First-principles data

Task: estimate the GGA-PBEsol result for Sn3N4 (P31c) (+2.4% uniaxial strain along [1-100]).
Answer: lattice constant a 9.250 Å, lattice parameter c 6.546 Å, D$_{calc}$ 5.740 g/cm3, average nearest-neighbor distance 2.034 Å, minimum first-shell distance around Sn 2.027 Å and longest Sn bond length in the first coordination shell 2.070 Å
Experiment gives unstrained Sn3N4 (γ, spinel, Fd-3m) a density of 7.42 g/cm³.

Task: estimate the GGA-PBE result for Ta3W2C5 (I4/mmm) (at 2 GPa).
Answer: lattice constant a 3.131 Å, lattice parameter c 22.20 Å, D$_{calc}$ 14.82 g/cm3, average nearest-neighbor distance 2.204 Å, minimum first-shell distance around Ta 2.192 Å and longest Ta bond length in the first coordination shell 2.256 Å

Task: estimate the PBE+D3(BJ) result for hexagonal ZrCl$_{3}$ (zirconium trichloride) (P6$_{3}$/mcm).
Answer: lattice constant a 6.332 Å, lattice parameter c 6.008 Å, D$_{calc}$ 3.146 g/cm3 and average nearest-neighbor distance 2.544 Å
In experiments on it, a = 6.36 Å (β-TiCl3 type, X-ray diffraction). In experiments on ZrCl3 (hexagonal), the density is 3 g/cm³.

Q: What does PBE+U give for monoclinic Sn$_{2}$VMn$_{3}$O$_{8}$ (C2/m)?
A: The lattice constant a is 20.55 Å, the b-axis length is 6.609 Å, the lattice parameter c is 5.480 Å and the ∠(a, c) of the conventional cell is 100.8 deg.

Task: estimate the GGA-PBE result for tetragonal SrPbNb$_{2}$O$_{6}$ (P4/mmm) (+2% uniaxial deformation along [001]).
Answer: lattice constant a 4.047 Å, lattice parameter c 8.330 Å, D$_{calc}$ 7.019 g/cm3, average nearest-neighbor distance 2.203 Å, minimum first-shell distance around O 2.024 Å and longest O bond length in the first coordination shell 2.117 Å

Task: estimate the GGA-PBE result for cubic Y$_{2}$RuAlO$_{6}$ (Fm$\bar{3}$m) (P = 20 GPa).
Answer: lattice constant a 7.421 Å, D$_{calc}$ 6.530 g/cm3, average nearest-neighbor distance 1.968 Å and average Ru-site bond length (6 nearest neighbors) 1.923 Å

Q: What does GGA-PBEsol give for orthorhombic CoNiGeSi (Pmmm) (P = 9 GPa)?
A: The lattice constant a is 2.780 Å, the b-axis length is 3.978 Å, the lattice parameter c is 3.982 Å, the D$_{calc}$ is 8.235 g/cm3, the average nearest-neighbor distance is 2.426 Å and the minimum first-shell distance around Ge is 2.426 Å.

Q: What does r²SCAN give for hexagonal TiVN$_{2}$ (P$\bar{6}$m2) (P = 4 GPa)?
A: The lattice constant a is 2.820 Å, the lattice parameter c is 5.133 Å, the D$_{calc}$ is 5.958 g/cm3, the average nearest-neighbor distance is 2.060 Å and the average V-site bond length (6 nearest neighbors) is 2.048 Å.

Task: estimate the PBE+D3(BJ) result for hexagonal MoSeS (molybdenum sulfide selenide) (P$\bar{6}$m2) (ε$_{biax}$ = -0.75% in the (0001) plane).
Answer: lattice constant a 3.187 Å, lattice parameter c 24.89 Å, D$_{calc}$ 6.278 g/cm3, average nearest-neighbor distance 2.449 Å, minimum first-shell distance around Se 2.512 Å and longest Se bond length in the first coordination shell 2.519 Å

Task: estimate the GGA-PBEsol result for tetragonal PbTi$_{2}$SnO$_{6}$ (P4/mmm) (P = 6 GPa).
Answer: lattice constant a 3.869 Å, lattice parameter c 7.737 Å, D$_{calc}$ 7.421 g/cm3, average nearest-neighbor distance 2.091 Å, minimum first-shell distance around Sn 2.722 Å and longest Sn bond length in the first coordination shell 2.736 Å

Q: What does GGA-PBEsol give for rhombohedral BiCoO$_{3}$ (bismuth cobaltite) (R3c) (ε$_{biax}$ = -1% in the (0001) plane)?
A: The lattice constant a is 5.352 Å, the lattice parameter c is 13.01 Å, the D$_{calc}$ is 9.754 g/cm3, the average nearest-neighbor distance is 1.996 Å, the minimum first-shell distance around Co is 1.908 Å and the longest Co bond length in the first coordination shell is 1.948 Å.

Q: What does DFT-LDA give for orthorhombic ZrTiSi$_{2}$ (Pmc2$_{1}$) (-1% uniaxial deformation along [100])?
A: The lattice constant a is 3.641 Å, the b-axis length is 5.119 Å, the lattice parameter c is 6.729 Å, the D$_{calc}$ is 5.170 g/cm3, the average nearest-neighbor distance is 2.508 Å and the minimum first-shell distance around Zr is 2.613 Å.

Q: What does GGA-PBE give for BaZnO2 (P3121)?
A: The lattice constant a is 5.970 Å, the lattice parameter c is 6.826 Å, the D$_{calc}$ is 5.550 g/cm3, the average nearest-neighbor distance is 2.135 Å, the minimum first-shell distance around Zn is 1.950 Å and the longest Zn bond length in the first coordination shell is 2.064 Å.
In the lab, BaZnO2 (P3121) shows a = 5.886, c = 6.734 Å (diffraction).

Task: estimate the GGA-PBE result for orthorhombic LaNi$_{3}$B (Imma).
Answer: lattice constant a 4.938 Å, b-axis length 7.109 Å and lattice parameter c 8.268 Å
In experiments on it, a = 4.97, b = 7.134, c = 8.3 Å (X-ray diffraction, on the paper's own axes).

Q: What does GGA-PBEsol give for Mg2STe (P3m1) (+2% biaxial strain in the (11-20) plane)?
A: The lattice constant a is 4.322 Å, the lattice parameter c is 7.074 Å, the D$_{calc}$ is 3.083 g/cm3, the average nearest-neighbor distance is 2.548 Å, the minimum first-shell distance around Te is 2.728 Å and the longest Te bond length in the first coordination shell is 2.820 Å.

Q: What does GGA-PBE give for a sheet of SnSSe?
A: The lattice constant a is 3.785 Å, the average nearest-neighbor distance is 2.657 Å and the thickness between the outermost atoms is 3.074 Å.

Task: estimate the r²SCAN result for Na3YBr6 (Fm-3m) (at 2 GPa).
Answer: lattice constant a 10.82 Å, D$_{calc}$ 3.340 g/cm3, average nearest-neighbor distance 2.924 Å, minimum first-shell distance around Y 2.714 Å, longest Y bond length in the first coordination shell 2.714 Å and change in cell volume -8.083 %

Q: What does PBE+U give for monoclinic CaFe$_{2}$SiO$_{6}$ (Cc)?
A: The lattice constant a is 10.26 Å, the b-axis length is 8.923 Å, the lattice parameter c is 5.457 Å and the ∠(a, c) of the conventional cell is 106.8 deg.

Q: What does GGA-PBE give for rhombohedral Hf$_{2}$Zr$_{2}$NbN$_{5}$ (R3m) (ε$_{biax}$ = -4.5% in the (0001) plane)?
A: The lattice constant a is 3.073 Å, the lattice parameter c is 40.89 Å, the D$_{calc}$ is 10.46 g/cm3, the average nearest-neighbor distance is 2.223 Å, the minimum first-shell distance around N is 2.209 Å and the longest N bond length in the first coordination shell is 2.279 Å.

Task: estimate the PBE+U result for tetragonal FeMnSbO$_{6}$ (P4$_{2}$nm).
Answer: lattice constant a 4.624 Å and lattice parameter c 9.173 Å

Q: What does GGA-PBEsol give for monoclinic ZrPt$_{2}$NiSi$_{4}$ (Pm) (-1.2% uniaxial deformation along [001])?
A: The lattice constant a is 5.656 Å, the b-axis length is 3.599 Å, the lattice parameter c is 5.969 Å, the D$_{calc}$ is 8.918 g/cm3, the average nearest-neighbor distance is 2.419 Å and the minimum first-shell distance around Zr is 2.580 Å.

Q: What does GGA-PBEsol give for tetragonal Ba$_{2}$ZrSnO$_{6}$ (P4/mmm)?
A: The lattice constant a is 4.163 Å, the lattice parameter c is 8.256 Å, the D$_{calc}$ is 6.737 g/cm3 and the average nearest-neighbor distance is 2.237 Å.

Task: estimate the GGA-PBEsol result for orthorhombic Pb$_{2}$ZrTiO$_{6}$ (PZT 50/50) (Pmm2) (ε$_{biax}$ = +1.5% in the (010) plane).
Answer: lattice constant a 4.072 Å, b-axis length 7.860 Å, lattice parameter c 4.328 Å, D$_{calc}$ 7.786 g/cm3, average nearest-neighbor distance 2.035 Å and minimum first-shell distance around Zr 1.967 Å

Task: estimate the GGA-PBE result for monoclinic ZnSnO$_{3}$ (zinc metastannate) (C2/m) (ε$_{biax}$ = -0.8% in the (100) plane).
Answer: lattice constant a 13.14 Å, b-axis length 3.250 Å, lattice parameter c 6.125 Å, D$_{calc}$ 6.069 g/cm3, average nearest-neighbor distance 1.986 Å and minimum first-shell distance around Zn 1.935 Å

Q: What does GGA-PBE give for trigonal ZrTa$_{5}$C$_{6}$ (P$\bar{3}$m1)?
A: The lattice constant a is 3.189 Å, the lattice parameter c is 15.63 Å, the D$_{calc}$ is 12.88 g/cm3 and the average nearest-neighbor distance is 2.244 Å.

Q: What does GGA-PBE give for tetragonal ErNiAuGa$_{2}$ (P4/nmm)?
A: The lattice constant a is 4.197 Å and the lattice parameter c is 10.13 Å.

Task: estimate the PBE+D3(BJ) result for rhombohedral In$_{3}$Te$_{4}$ (R$\bar{3}$m).
Answer: lattice constant a 4.285 Å, lattice parameter c 39.91 Å, D$_{calc}$ 6.710 g/cm3, average nearest-neighbor distance 2.950 Å, minimum first-shell distance around In 2.886 Å and longest In bond length in the first coordination shell 3.189 Å
Measurements on it find a = 4.27, c = 40.9 Å (hR7).

Q: What does GGA-PBEsol give for hexagonal gadolinia (P$\bar{3}$m1) (-1% uniaxial deformation along [11$\bar{2}$0])?
A: The lattice constant a is 3.716 Å, the lattice parameter c is 5.846 Å, the D$_{calc}$ is 8.685 g/cm3, the average nearest-neighbor distance is 2.293 Å, the minimum first-shell distance around O is 2.226 Å and the longest O bond length in the first coordination shell is 2.623 Å.
In the lab, unstrained Gd2O3 (Ia-3) shows a density of 7630 kg/m³, or 7.63 g/cm³.

Task: estimate the PBE+U result for trigonal LaCrSeO$_{6}$ (P$\bar{3}$1c).
Answer: lattice constant a 5.092 Å and lattice parameter c 10.36 Å

Q: What does GGA-PBE give for monoclinic SnGe$_{7}$ (Cm)?
A: The lattice constant a is 13.78 Å, the b-axis length is 4.155 Å, the lattice parameter c is 7.211 Å, the D$_{calc}$ is 5.124 g/cm3, the average nearest-neighbor distance is 2.514 Å and the ∠(a, c) of the conventional cell is 99.97 deg.

Task: estimate the GGA-PBE result for orthorhombic NaLi$_{3}$H$_{4}$ (Pmmm) (ε$_{biax}$ = +0.75% in the (100) plane).
Answer: lattice constant a 2.975 Å, b-axis length 4.304 Å, lattice parameter c 6.097 Å, D$_{calc}$ 1.018 g/cm3, average nearest-neighbor distance 2.061 Å and minimum first-shell distance around Li 2.003 Å

Q: What does GGA-PBE give for L12 HfRh$_{3}$?
A: The lattice constant a is 3.953 Å, the D$_{calc}$ is 13.10 g/cm3 and the average nearest-neighbor distance is 2.795 Å.
Measurements on HfRh3 (Pm-3m) find a = 3.916 Å (Cu3Au type).